Computed values

Hf3TiN4 [Pm-3m] / r²SCAN / electron-phonon coupling constant λ: 1.068 / electrons' mean free path at 300 K: 3.054 nm
Ag / PBEsol (remark: doubtful) / electron-phonon coupling constant λ: 0.121; vs lab value: electron–phonon coupling constant = 0.11 (tunnelling)
rocksalt TaC [Fm-3m], at 5 GPa / r²SCAN / electron-phonon coupling constant λ: 0.918 / electrons' mean free path at 300 K: 3.972 nm; vs lab value: TaC (rock salt, Fm-3m) at ambient pressure: electron–phonon coupling constant = 0.65 (powder, by McMillan's formula, specific heat and Tc with McMillan formula)
Os [P63/mmc], +2.25% shear strain between [0001] and [1-100] / PBEsol / electron-phonon coupling constant λ: 0.416 / electrons' mean free path at 300 K: 8.547 nm; vs lab value: Os (P63/mmc): electron–phonon coupling constant = 0.382 (by McMillan's formula, from measured Tc and Debye temperature, Coulomb pseudopotential 0.122, McMillan equation)